Simulation summary

La₃Cu₃Sb₄ [I4̄3d] | HSE | calculated band gap: 0.53 eV
AlV₃O₉ [C2/c], (101̄)-oriented surface | r²SCAN | surface energy: 0.58 J/m2
Ca₂LaZn [Cmcm] | r2SCAN+rVV10 | volume: 33.0 Å³/atom
Ir₃Si [I4/mcm] | GGA-PBEsol | net magnetic moment: 0.00 μB/atom
YPt3Si [P4mm], (110) surface | r²SCAN | surface energy: 1.55 J/m2
orthorhombic distrontium germanide | TASK | calculated excess of the least direct gap over the band gap in TASK: 0.00 eV
Co₃Ni₁₃ [Im3̄m] | a learned potential, in random cells that it relaxed and DFT didn't | ordering energy by a learned potential, in cells that it relaxed and DFT didn't: -4 meV per atom
ordered Mg₀.₇₅Hg₀.₂₅Se [P4̄3m] | r2SCAN+rVV10 | lattice thermal conductivity along a at 300 K by the Boltzmann equation in r2SCAN: 3.09 W/(m K) | lattice thermal conductivity along b at 300 K by the Boltzmann equation in r2SCAN: 3.09 W/(m K) | lattice thermal conductivity along c at 300 K by the Boltzmann equation in r2SCAN: 3.09 W/(m K) | free path beyond which half of the heat is carried at 300 K by the Boltzmann equation in r2SCAN: 18.3 nm | mean lattice thermal conductivity with one isotope of each element at 300 K by the Boltzmann equation in r2SCAN: 3.18 W/(m K) | share of the heat-carrying phonons' scattering that is by four-phonon collisions at 300 K by the Boltzmann equation in r2SCAN: 26.0 %
Cs₅Bi₂ [Ibam] | r²SCAN | volume: 56.5 Å³/atom
TaMn3 [Fm-3m] | r²SCAN | bulk modulus: 106 GPa
Cu₂CdSnTe₂S₂ [Fmm2] | Boltzmann equation in the hybrid HSE06 | share of the lattice thermal conductivity that is tunnelling between modes at 300 K by the Boltzmann equation in HSE06: 2.67 % | ratio of the lattice thermal conductivity in HSE06 at 300 K in the best direction to that in the worst: 1.32 | lattice thermal conductivity in HSE06 at 300 K in the worst direction: 2.80 W/(m K) | mean width of the phonons, as a share of their frequency, in HSE06 at 300 K: 3.5 % | mean lattice thermal conductivity at 300 K by the Boltzmann equation in HSE06: 3.29 W/(m K)
Ca3Ge2P4 [P21/c] | r2SCAN+rVV10 | calculated band gap: 0.94 eV
La₃Co₄Si₄ [I4̄3m] | r²SCAN | density: 6.50 g/cm³ | energy above competing phases: 45 meV/atom | cohesive energy: 5.09 eV/atom | states at Fermi level: 0.42 per eV per atom
SrCoAl₄ [Pmma] | anisotropic Eliashberg theory in r2SCAN | superconducting temperature by anisotropic Eliashberg theory in r2SCAN: 0.0 K
ThRhCd₂ [Cmcm], (113)-oriented surface | r²SCAN | surface energy: 1.22 J/m2
YNiGa₄ [Cmcm] | r²SCAN | phonon-limited resistivity at 300 K along the best direction in r2SCAN, with any correction for spin-orbit coupling: 16.06 μΩ cm
indium(II) selenide (InSe) [I4/mmm] | r2SCAN+rVV10 | density: 6.54 g/cm³ | energy above competing phases: 39 meV/atom | cohesive energy: 3.29 eV/atom | states at Fermi level: 0.05 per eV per atom; vs lab value: InSe (phase not stated): density = 5560 kg/m³
Nb3O [R-3c], (10-14) surface | r²SCAN | surface energy: 2.09 J/m2
Ce₂CO [I4₁/amd] | r²SCAN | formation energy: -1.76 eV/atom
CuGa₃As₂Se₂ [P4̄m2] | HSE | calculated band gap: 0.94 eV
indium thioiodide (InSI) [I4₁/a] | HSE (remark: without LO-TO splitting) | highest zone-center phonon frequency: 321 cm-1
chalcopyrite copper aluminium ditelluride | strained cells' levels (r2SCAN, without spin-orbit coupling) | holes' deformation potential: 1.3 eV
lanthanum orthotantalate (LaTaO₄) [Cmc2₁] | r2SCAN, harmonic | lowest optical phonon at Γ (negative if imaginary) by r2SCAN: 54 cm⁻¹ | highest phonon at Γ without the LO shift by r2SCAN: 828 cm⁻¹ | lowest phonon among the waves that double the cell (negative if imaginary) by r2SCAN: -23 cm⁻¹ | most imaginary phonon (negative, or 0 if there is none) by r2SCAN: -23 cm⁻¹ | top of the phonon spectrum by r2SCAN: 901 cm⁻¹; vs lab value: LaTaO4 (P21/c): highest zone-centre phonon = 832 cm⁻¹ (polycrystal, 97.5% dense, infrared reflectivity fit)
LaPS [Pnma] | G0W0 with spin-orbit coupling | calculated band gap: 0.90 eV
ScCdIn₂ [P4/mmm] | GGA-PBEsol | phonon-limited resistivity at 300 K: 9.8 μΩ cm
MgHg₂Se₃ [Imm2] | r2SCAN+rVV10 | bulk modulus: 52 GPa
Ti₂CN [R3̄m] | a calculation of the electrons' pair interaction (RPA screening on LDA's bands) | screened Coulomb repulsion μ: 0.22
Cu₂GeTeS₂ [Imm2], temperature: 300 | HSE | lattice thermal conductivity along c at 300 K by the Boltzmann equation in HSE06: 3.44 W/(m K)
Cr₅(PO₄)₄ [P1̄], temperature: 300 | HSE | share of the heat-carrying phonons' scattering that is by four-phonon collisions at 300 K by the Boltzmann equation in HSE06: 15.9 % | free path beyond which half of the heat is carried at 300 K by the Boltzmann equation in HSE06: 34.2 nm
distorted infinite-layer CaFeO₂ | r2SCAN+U | formation energy: -2.35 eV/atom
Li₃Co₂GaO₆ [C2/m] | r2SCAN+U | electronic permittivity: 4.61 | lowest optical vibration at Γ: 194 cm⁻¹ | highest vibration at Γ, with the longitudinal shift: 699 cm⁻¹ | lowest polar vibration: 194 cm⁻¹ | static birefringence: 0.695
hafnium germanate (HfGeO₄) [I4₁/a] | r2SCAN's bands fitted to HSE06's (with spin-orbit coupling) | band gap of the bands used, in HSE06 with spin-orbit coupling: 6.23 eV